Simulation summary

Au₃Ag₄ (Immm) / DFT-r2SCAN / volume: 17.4 Å^3/atom
scheelite-type LuVO4 (I41/a), +2.4% uniaxial strain along [100] / DFT-PBEsol / volume: 11.3 Å^3/atom; vs expt.: unstrained LuVO4 (I41/amd): volume = 12.80 Å³/atom (298 K, diffraction)
Ag₇Cu (C2/m) / PET-OMAD-S (machine-learned potential) / volume: 16.0 Å^3/atom
In₂Te₂ClBr (Cm) / r²SCAN+rVV10+SOC / hole effective mass m_h* harmonically averaged over directions: 0.547 m0
BaPdO₃ (P6₃mc), same cell size and shape as CaPdO₃ / TASK / effective mass of electrons: 1.40 m0
Ni₃Si₄ (C2/m), +1.2% equibiaxial strain in (010) / DFT-PBEsol / strain energy: 3.118 meV per atom / direction-averaged in-plane stress σ_ip (positive for tension): 3.292 GPa
H₃Se₂ (P1), P = 3 GPa / HSE06+D3 / cell parameter a: 3.957 Å / lattice parameter b: 5.308 Å / unit cell dimension c: 7.174 Å / density ρ: 3.698 g/cm^3 / ⟨d_NN⟩: 1.477 Å / shortest bond length from Se to its first coordination sphere: 1.465 Å
Pb₂SnSiSb₄ (I4̄) / PET-MAD-S 1.6 (machine-learned potential) / volume: 28.0 Å^3/atom